[r2SCAN+rVV10] YNiIn(101̄0) surface (#189), slab thickness = 12.7 Å: electronic DOS in a window of about ±0.2 eV centered on the Fermi energy = 0.810 states/eV per atom
[DFT-PBEsol] Sr2Ca3Zn2 (C2/m): mean atomic volume = 34.7 Å³/atom
[vdW-DF-C09] In₂GaAl₄P₇ (#44), neutral Ga_P (next to 4 Al), 28-atom supercell, referenced to the pure elements (remark: doubtful: it includes the strain energy of another functional's geometry): E_f = 3.46 eV
[PET-OMAD-S+D3(BJ) (machine-learned potential)] BeCd₄Se₂S₃ (#5): isotropic aggregate V_S = 1.998 km s⁻¹, Debye temperature from elastic constants = 236.5 K
[hybrid DFT (HSE06)] IrPt, (001) film, about 8 Å thick, with Ni for the outermost Ir: calculated band-gap energy = 0.00 eV
[DFT-PBEsol] ordered LaRuSn₀.₂₅Ge₀.₂₅Si₀.₅ (#107): bulk modulus B_0 = 78 GPa
[r2SCAN+rVV10] K₃Ag₃Sb₂ (#166): calculated max. energy gap near E_F = 1.350 eV, calculated E_LUMO − E_HOMO = 1.350 eV
[DFT (r2SCAN)] TaVMo (P4/nmm), (100) surface, 4.7 Å film: workfunction = 3.69 eV
[DFT-PBEsol] NbSn2 (I4/mcm): electronic DOS in a window of about ±0.4 eV centered on the Fermi energy = 0.608 states/eV per atom, G_VRH = 55.65 GPa, Young's modulus (Voigt–Reuss–Hill average) = 142.3 GPa, elastic stiffness constant C11 = 175.9 GPa, elastic stiffness constant C12 = 65.55 GPa, elastic stiffness constant C13 = 76.07 GPa
[DFT (LDA)] Na₂BeGeSe₄ (#82), neutral Se_Na (site 2 of 2), supercell size: 32 atoms (remark: doubtful: the moment doesn't fit the electron count, so bands are partly filled on this k-mesh): total magnetic moment per cell = 0.686 Bohr magnetons, maximum site-projected spin moment = 0.209 Bohr magnetons
[DFT-PBEsol] La₂YLu₃O₉ (#156), neutral Lu_La (site 2 of 2), supercell size: 60 atoms: calculated max. energy gap near E_F = 3.394 eV, calculated E_LUMO − E_HOMO = 3.394 eV
[r2SCAN+D3(BJ)] NaBH₃(010) surface (#2), slab thickness = 12.7 Å: conduction band minimum below the vacuum level = 0.37 eV
[DD-r2SCANH] CsRbC2 (Pnma): calculated max. energy gap near E_F = 6.403 eV, calculated E_LUMO − E_HOMO = 6.403 eV
[MACE-MPA-0 (machine-learned potential)] ordered Ba₀.₅Sr₁.₅LaO₃ (#5): G_VRH = 41.60 GPa, Young's modulus (Voigt–Reuss–Hill average) = 103.3 GPa, maximum phonon frequency at Γ (simulation cell) = 287.4 cm^-1, ΔE_mix vs. Immm Ba₂LaO₃ and Immm Sr₂LaO₃ = 2.581 meV/atom, ν_H = 0.242, longitudinal wave velocity of the polycrystalline aggregate = 4.629 km s⁻¹
[DFT-PBEsol] Nb₃Co (#223), neutral Nb_Co, supercell size: 32 atoms, chemical potential limit: Nb-rich: E_f = 0.61 eV
[DFT (r2SCAN)] SrPd₂In(101̄0) surface (#166), slab thickness = 8.0 Å (remark: doubtful): electronic DOS in a window of about ±0.2 eV centered on the Fermi energy = 0.361 states/eV per atom
[DFT (r2SCAN)] AgHg₂I₅ (#1), neutral Iᵢ, 32-atom supercell, referenced to the pure elements (remark: doubtful: it includes the strain energy of another functional's geometry): E_f = 0.44 eV
[PET-OMAD-S (machine-learned potential)] LiSbS (#11): E_f = -0.72 eV atom⁻¹
[DFT (r2SCAN)] Ag₅Al₇ (#6), Pt_Ag (site 4 of 5), on 1 of 10 sublattice sites: electronic DOS in a window of about ±0.4 eV centered on the Fermi energy = 0.297 states/eV per atom
[hybrid DFT (HSE06)] MnGe(101̄0) surface (#191), slab thickness = 11.6 Å: calculated band-gap energy = 0.00 eV [experiment: bulk MnGe (P213): band gap 0 eV (a metal, no gap)]
[DFT (r2SCAN)] kotulskite (PdTe) (P63/mmc), (11-20) surface, 8.3 Å film: calculated band-gap energy = 0.00 eV [experiment: bulk PdTe (NiAs type, P63/mmc): band gap 0 eV (a metal, no gap)]
[PET-OMat-S (machine-learned potential)] Sc3FeIn3Ge2 (P-62m): elastic stiffness constant C44 = 57.41 GPa, ν_H = 0.277, longitudinal wave velocity of the polycrystalline aggregate = 4.603 km s⁻¹, isotropic aggregate V_S = 2.557 km s⁻¹, Debye temperature from elastic constants = 313.7 K
[hybrid DFT (HSE06)] CaCr₂Se₄ (#10), neutral Va_Se (3-fold site), supercell size: 28 atoms (remark: doubtful): calculated max. energy gap near E_F = 0.683 eV
[DFT (LDA)] B19 WIr (Pmma), (001) surface, 9.6 Å film: workfunction = 5.44 eV
[PBEsol+SOC] MnGaGe (#129) (remark: doubtful: the result may owe much to the strain of another method's geometry): maximum site-projected spin moment = 2.347 Bohr magnetons [experiment: ordered moment 1.66 μB (Cu2Sb type, for Mn, M(I) site)]
[r2SCAN+rVV10] LaPdCuSn2 (P4/nmm), (100) surface, 4.5 Å film: workfunction = 4.21 eV
[r2SCAN+rVV10] TiNi2Sn (Fm-3m), (110) surface, 8.5 Å film: workfunction = 4.51 eV
[r2SCAN+rVV10] RuCrO4 (Cmmm) (remark: doubtful): mean atomic volume = 10.0 Å³/atom
[hybrid DFT (HSE06)] NiPtSi₂ (#31): calculated band-gap energy = 0.00 eV
[hybrid DFT (HSE06)] CuAlCl4 (I-4): lattice constant a = 5.788 Å, unit-cell parameter c = 9.981 Å
[HSE12s] TaNiSi (#166): calculated band-gap energy = 0.00 eV
[MACE-MPA-0 (machine-learned potential)] BaSr3Zr4O12 (Pm), neutral O vacancy (site 1 of 8), 40-atom cell, from the pure elements: E_f = 5.98 eV